When InGaO3 (β-Ga2O3 type, C2/m) is measured, the band gap is 3.3 eV (approximate). BLYP gives InGaO3 in R-3 a theoretical bandgap of 1.0 eV.
PET-OMAD-S+D3(BJ) (machine-learned potential) predicts that Cd4Zn2S3Se3 in P3m1 has a lowest ω_opt(Γ) (< 0 if imaginary) of 23.93 cm-1.
PBEsol predicts that MnFe2Ni3 in Pmmm (-3.6% biaxial strain in the (100) plane, other dimensions held) has an average nearest-neighbor distance of 2.371 angstrom, a shortest Ni nearest-neighbour distance of 2.363 angstrom and a longest Ni bond length in the first coordination shell of 2.456 angstrom.
PET-OMAD-S (machine-learned potential) predicts that Al6AsP2Sb3 in Cm (+0.8% uniaxial strain along [001]) has an energy relative to the unstrained structure of 0.436 meV atom⁻¹ and an applied uniaxial stress (σ > 0 for tension) of 0.690 GPa.
Measurements on unstrained YNbO4 (C2/c) find an optical gap of 4.1 eV (absorbance spectrum). PBE predicts that YNbO4 in I-4m2 (-1.2% isotropic strain within the (100) plane) has a theoretical bandgap of 1.9 eV.
When Cs2O (CdCl2 type, R-3m) is measured, the density is 4.69 g/cm³ (pycnometric). r2SCAN predicts that Cs2O in Pnma has a density of 5.036 g/cm³, a unit cell dimension b of 5.408 angstrom and a length of lattice vector c of 9.855 angstrom.
PBEsol predicts that ordered MgSn0.5Ge0.5O3 in Cm (-0.8% isotropic strain within the (100) plane) has an a of 12.89 angstrom, a unit cell dimension b of 3.123 angstrom, a length of lattice vector c of 5.946 angstrom, a density of 4.752 g/cm³, an average nearest-neighbor distance of 1.868 angstrom and a shortest Ge nearest-neighbour distance of 1.714 angstrom.
PW91 gives Zn7GeO8 in Cm (remark: doubtful: it includes the strain energy of another functional's geometry) a ΔHf of -1.3 eV per atom.
r2SCAN predicts that a freestanding sheet of GaS (uniaxially strained in-plane by +1.6%, normal to a shortest lattice vector) has an E_vac − E_CBM of 3.8 eV.
r²SCAN+rVV10 gives La2WMoN6 in Pmm2 a theoretical bandgap of 0.0 eV.
PET-OMat-S (machine-learned potential) gives InLiZnS2 in I-4m2 an average volume per atom of 21 Å³ per atom.
In the lab, PbSe (clausthalite, Fm-3m) shows a formation enthalpy of -24.6 kcal/mol. SCAN gives PbSe in P63/mmc (remark: doubtful: it includes the strain energy of another functional's geometry) a ΔHf of -0.5 eV per atom.
LDA predicts that TaW3 in Fm-3m has a ΔHf of -0.1 eV per atom.
LDA gives InGaPAs in Pmm2 (-0.75% biaxial strain in the (001) plane) (remark: without LO-TO splitting) a highest optical phonon frequency at Γ of 333 cm-1.
GW (G0W0 from PBE) predicts that Al2AsSb in P-4m2 (-1% uniaxial strain along [110]) has a theoretical minimum vertical band gap of 1.185 eV.
r2SCAN predicts that hcp Zn has a lowest ω_opt(Γ) (< 0 if imaginary) of 78.83 cm-1.
LDA gives Al2Se2Te in R3m (at the lattice parameters of Ga2Se2Te) a theoretical bandgap of 0.0 eV.
PET-OMAD-S (machine-learned potential) gives MgPb4S3Se2 in Cm a bulk elastic modulus of 48 GPa.
PBEsol gives In2CTe in R3m (+2% isotropic strain within the (0001) plane) an average volume per atom of 25 Å³ per atom.
Measurements on Na2O (Fm-3m) find a volume of 14.25 Å³/atom (diffraction). r2SCAN predicts that Na2O in Pnma has an average volume per atom of 13 Å³ per atom.
HSE06@PBE predicts that Na2TeO in P31m has a theoretical bandgap of 1.1 eV.
PET-OMat-S+D3(BJ) (machine-learned potential) predicts that MoSeTe in P3m1 (+0.75% isotropic strain within the (0001) plane) has an energy relative to the unstrained structure of 1.353 meV atom⁻¹ and a mean in-plane normal stress in the tension-positive convention of 1.292 GPa.
LDA predicts that ordered Ge0.5Si0.5C in P-4m2 has an average volume per atom of 11 Å³ per atom.
PBEsol predicts that LiAgGa2S4 in I-42m has a ΔHf of -0.8 eV per atom.
PBE predicts that EuZn2CSe in P3m1 (-3% biaxial strain in the (0001) plane) has a lattice strain Δd/d0 of the (0001) planes of 2.146 %.
PBE predicts that SnGeS4 in Cmmm has an average volume per atom of 22 Å³ per atom.
Experiment gives Co (Fm-3m) a bulk modulus of 182 GPa (300 K). PBEsol gives fcc Co a bulk elastic modulus of 240 GPa.
In the lab, unstrained TiCu (amorphous) shows a density of 6.25 g/cm³. In the lab, unstrained TiCu (δ, L1_0, P4/mmm) shows a = 3.14, c = 2.856 Å. PBEsol gives delta-TiCu ([100] axis strained uniaxially by +2.4%) a length of lattice vector c of 3.800 angstrom, a density of 6.761 g/cm³, an average nearest-neighbor distance of 2.617 angstrom, a shortest Ti nearest-neighbour distance of 2.617 angstrom, a longest Ti bond length in the first coordination shell of 2.752 angstrom and a mean transverse strain ε_trans of -1.156 %.
Measurements on unstrained GaN (hexagonal, P63mc) find a band gap of 3.4 eV. PBEsol predicts that GaN (+2% isotropic strain within the (0001) plane) has a theoretical bandgap of 1.7 eV.
PBE gives PbRuO3 in Pm-3m an electronic density of states at the Fermi level N(EF) of 0.465 states/eV per atom, a spin polarization P close to the Fermi level of -12.38 % and a largest on-site spin moment of 1.246 μB.
HSE06@PBE gives pyrochlore Bi2Sn2O7 a theoretical minimum vertical band gap of 4.127 eV.
MACE-MPA-0 (machine-learned potential) predicts that Cd5Zn5S2Te8 in Cm (remark: without LO-TO splitting) has a highest optical phonon frequency at Γ of 253 cm-1.